{"compound": "monoclinic HfZrP2Cl2", "space_group": "Pm", "system": "atomically thin sheet, thickness of 2 layers", "method": "PBE+D3(BJ)", "cleavage energy Ecl [J m⁻²]": 0.4}
{"compound": "fluorite cadmium fluoride(111) surface", "space_group": "Fm-3m", "system": "thickness t = 15.8 Å", "method": "DFT (PBE)", "ionization potential (IP) [eV]": 8.3, "experiment": "CdF2 (Fm-3m): ionisation energy = 11.7 eV (photoemission threshold, Ar-sputtered and annealed surface, UPS)"}
{"compound": "L10 FeNi(110) surface", "system": "thickness t = 5.2 Å", "method": "DFT (PBEsol)", "average nearest-neighbor distance ⟨dNN⟩ [Å]": 2.439, "slab thickness d between the centres of the outermost atoms [Å]": 3.458, "shortest interatomic distance [Å]": 2.427}
{"compound": "monoclinic TaSn2S3Se3", "space_group": "Cm", "system": "atomically thin sheet, 1-layer slab", "method": "DFT-LDA", "remark": "doubtful", "work function φ [eV]": 5.6}
{"compound": "ε-iron(0001) surface", "system": "thickness t = 9.6 Å", "method": "LDA (VWN)", "remark": "doubtful", "calculated Eg [eV]": 0.0, "experiment": "bulk Fe (Im-3m): band gap = 0 eV (a metal, no gap)"}
{"compound": "triclinic MgCd2ZnTeS3", "space_group": "P1", "method": "HSE06@PBE", "calculated Eg [eV]": 2.3}
{"compound": "orthorhombic NaH2AlCO5", "space_group": "Imma", "system": "neutral F interstitial defect, supercell of 40 atoms", "method": "DFT-LDA", "calculated largest eigenvalue gap in the neighborhood of the Fermi level [eV]": 5.228, "calculated energy gap between occupied and unoccupied states [eV]": 0.000}
{"compound": "NiAs-type manganese antimonide", "space_group": "P63/mmc", "method": "DFT (PBE)", "lattice parameter along the a axis [Å]": 4.091, "unit-cell edge length c [Å]": 5.597, "crystallographic density Dx [g cm⁻³]": 7.234, "average nearest-neighbor distance ⟨dNN⟩ [Å]": 2.745, "shortest interatomic distance [Å]": 2.745, "experiment": "a = 4.128, c = 5.789 Å (NiAs type (B8), at about 50 at.% Sb, X-ray diffraction), density = 6.9 g/cm³"}
{"compound": "C54 TiSi2", "space_group": "Fddd", "system": "(001) surface, 4.2 Å film", "method": "PET-OMat-S (machine-learned potential)", "surface formation energy [J m⁻²]": 1.6}
{"compound": "tetragonal MgCdO2", "space_group": "P4/mmm", "method": "PBE+D3(BJ)", "calculated Eg [eV]": 0.4}
{"compound": "In5GaSe6", "system": "atomically thin sheet", "method": "revPBE", "remark": "doubtful: it includes the strain energy of another functional's geometry", "mixing enthalpy ΔH_mix with respect to InSe and GaSe in the same 2D structure [meV per atom]": 6.499}
{"compound": "Ge3N4", "space_group": "I-43d", "system": "O substituting for N, 1 in 16", "method": "MS2", "remark": "doubtful: it includes the strain energy of another functional's geometry", "substitution energy E_sub [eV]": -0.5}
{"compound": "antifluorite rubidium sulfide", "system": "I incorporated on the S sublattice, 6.25% I substitution", "method": "B3LYP", "remark": "doubtful: the k-mesh, or the interpolation on it, may be too coarse", "calculated largest eigenvalue gap in the neighborhood of the Fermi level [eV]": 2.550, "calculated energy gap between occupied and unoccupied states [eV]": 0.000, "total magnetization of the cell [Bohr magnetons]": 0.999, "largest local magnetic moment (spin contribution) [Bohr magnetons]": 0.006}
{"compound": "tetragonal SiGeC2", "space_group": "P-4m2", "method": "PBE0@PBE", "calculated Eg [eV]": 3.0}
{"compound": "tetragonal NaAgSc2Te3Se", "space_group": "P4/mmm", "method": "DFT (PBE)", "ΔHf [eV atom⁻¹]": -0.9}
{"compound": "rhombohedral PtTe(11-20) surface", "space_group": "R-3m", "system": "thickness t = 4.0 Å", "method": "DFT (PBEsol)", "average nearest-neighbor distance ⟨dNN⟩ [Å]": 2.484, "slab thickness d between the centres of the outermost atoms [Å]": 2.145, "shortest interatomic distance [Å]": 2.484}
{"compound": "InAs", "system": "(110) film, about 9 Å thick", "method": "DFT (PBEsol)", "ionization potential (IP) [eV]": 4.9}
{"compound": "hexagonal diamond (carbon)", "system": "(10-11)-oriented surface, d_slab = 12.5 Å, hydrogen termination", "method": "r2SCAN meta-GGA", "electron affinity (EA) [eV]": 0.4}
{"compound": "φ-AgIn2(101) surface", "space_group": "I4/mcm", "system": "thickness t = 6.6 Å", "method": "PW91", "work function φ [eV]": 3.8}
{"compound": "In3GaTeSe3", "space_group": "P3m1", "method": "SevenNet-l3i5+D3(BJ) (machine-learned potential)", "ΔHf [eV atom⁻¹]": -0.4}
{"compound": "InGaO3", "space_group": "R3c", "method": "PBEsol0", "calculated Eg [eV]": 4.1, "experiment": "InGaO3 (β-Ga2O3 type, C2/m): band gap = 3.3 eV (approximate)"}
{"compound": "tetragonal Li2KAgF4", "space_group": "I-4", "method": "PET-MAD-S 1.6 (machine-learned potential)", "ΔHf [eV atom⁻¹]": -2.6}
{"compound": "hexagonal LiRhB2", "space_group": "P-6m2", "system": "C incorporated on the B sublattice, on 1 of 12 sublattice sites", "method": "rSCAN", "remark": "doubtful: the average over energy may be far from the value at the Fermi level itself, and can even change the other way", "density of states N(E) averaged over approximately EF ± 0.4 eV [states/eV per atom]": 0.346}
{"compound": "tetragonal ThCoSi3(100) surface", "space_group": "I4mm", "system": "thickness t = 8.3 Å", "method": "r2SCAN+rVV10", "density of states N(E) averaged over approximately EF ± 0.2 eV [states/eV per atom]": 0.347}